spinel MnTi2O4 by r2SCAN meta-GGA → net magnetization 0.8 Bohr magnetons per atom
Pb4 S1 Se1 Te2, 2D sheet by rev-vdW-DF2 (remark: doubtful) → length of lattice vector b 4.521 Å
TiSiO4 (Cmmm) by HSE06 hybrid DFT → calculated bandgap 2.5 eV
Mo2 Se8 Ta1 W1 (Pmm2, No. 25) by optB88-vdW → calculated bandgap 0.0 eV
Cu1 Zn1 (R-3m, No. 166), (0001) in-plane biaxial strain of +1.5% by DFT (PBEsol) → a 2.659 Å, unit-cell edge length c 12.36 Å, D_calc 8.487 g/cc, average distance from each atom to its closest neighbor 2.569 Å, shortest Zn nearest-neighbour distance 2.569 Å, longest center-to-vertex distance in the Zn coordination polyhedron 2.659 Å [measured: unstrained Cu1 Zn1 (zhanghengite, Pm-3m): density 8.32 g/cm³ (calculated from X-ray cell)]
Hf1 O8 Ti3 (P2/c, No. 13), P2/c configuration, 25% heteroatomic pairs by DFT (PBE) → mean atomic volume 12 A^3/atom
GeSe (F-43m) by SCAN (remark: doubtful: it includes the strain energy of another functional's geometry) → energy difference ΔE vs. the rock salt (B1) structure 283.7 meV atom⁻¹
K2NiF4-type strontium orthotitanate, (110) in-plane biaxial strain of +2% by DFT (PBE) → a 3.940 Å, unit-cell edge length c 12.93 Å, D_calc 4.752 g/cc, average distance from each atom to its closest neighbor 2.156 Å, shortest Ti nearest-neighbour distance 1.970 Å, longest center-to-vertex distance in the Ti coordination polyhedron 2.024 Å [measured: unstrained Sr2TiO4 (I4/mmm): a = 3.884, c = 12.589 Å (295 K, powder XRD), density 4.7 g/cm³]
zinc germanium nitride (ZnGeN2) (Ima2, No. 46), 10 GPa by r2SCAN meta-GGA → longest center-to-vertex distance in the Zn coordination polyhedron 2.052 Å, dilatation ΔV/V -11.40 %
As1 Ga2 N1 (P3m1, No. 156) by r2SCAN meta-GGA → N(E) within ~0.2 eV of E_F 0.114 states/eV per atom
CdSn2O3 (C2/m), +1.2% uniaxial strain along [010] by r2SCAN+D3(BJ)-ATM → directional harmonic mean hole mass ⟨1/m_h*⟩⁻¹ 1.460 m_0, strain energy E_s 1.210 meV atom⁻¹, uniaxial stress (tension positive) 1.843 GPa
Hf1 Mn1 O6 Sr2 (P4/mmm, No. 123), uniaxially strained by -2% along [001] by DFT (PBE) (remark: not the ground state) → a 4.054 Å, unit-cell edge length c 7.733 Å, D_calc 6.593 g/cc, average distance from each atom to its closest neighbor 2.103 Å, shortest Hf nearest-neighbour distance 2.027 Å, longest center-to-vertex distance in the Hf coordination polyhedron 2.043 Å
As1 Ga6 P5 (P3m1, No. 156), (0001) in-plane biaxial strain of +1% by revPBE → mean atomic volume 22 A^3/atom
Mg4 O8 Si1 Sn1 (P3m1, No. 156), uniaxially strained by +0.5% along [0001] by DFT (PBEsol) → a 6.016 Å, unit-cell edge length c 5.050 Å, D_calc 3.903 g/cc, average distance from each atom to its closest neighbor 1.865 Å, shortest Si nearest-neighbour distance 1.656 Å, longest center-to-vertex distance in the Si coordination polyhedron 1.665 Å
Ca1 Pd2 (Fd-3m, No. 227), same cell size and shape as CaNi2 by vdW-DF-cx → N(E) within ~0.2 eV of E_F 0.517 states/eV per atom
Al1 In1 N2 (R-3m, No. 166) by SCAN (remark: doubtful: it includes the strain energy of another functional's geometry) → E_form -0.5 eV/atom
Hf3 O8 Zr1 (P-42m, No. 111) by BLYP (remark: without LO-TO splitting) → maximum zone-center phonon frequency (no LO-TO splitting) 697 cm-1
Cu2 Ga1 O4 Sc1 (P312, No. 149) by DFT-LDA (remark: doubtful: it includes the strain energy of another functional's geometry) → configurational energy (P-3m1 ordering taken as zero) 10.61 meV atom⁻¹
cubic perovskite lead metastannate (Pm-3m, No. 221) by DFT-LDA (remark: doubtful) → directional harmonic mean hole mass ⟨1/m_h*⟩⁻¹ 1.416 m_0
Cd1 Cu2 O4 Sn1 (P-3m1, No. 164) by HSEsol → net magnetization 0.1 Bohr magnetons per atom
In3 N8 Sc5 (P3m1, No. 156) by HSE06 hybrid DFT → calculated E_g^dir 1.849 eV
rock-salt GeS (Fm-3m) by DFT (PBEsol) → compression modulus 72 GPa [measured: GeS (alpha-SnS type, Pnma): bulk modulus 40.7 GPa]
Mo1 N2 Ru1 (R-3m, No. 166) by PET-OMat-S (machine-learned potential) (remark: without LO-TO splitting) → maximum zone-center phonon frequency (no LO-TO splitting) 487 cm-1
C1 Hf1 N2 Ti2 (P3m1, No. 156) by DFT (PBEsol) → N(E) within ~0.2 eV of E_F 0.355 states/eV per atom, Drude plasma energy ħω_p averaged over directions 5.882 eV, Drude plasma frequency for light polarized in the basal plane 6.059 eV, intraband plasma frequency ω_p (E ∥ c) 5.510 eV, direction-averaged ρλ 9.190 10⁻¹⁶ Ω m², (ρλ)_ab 8.603 10⁻¹⁶ Ω m²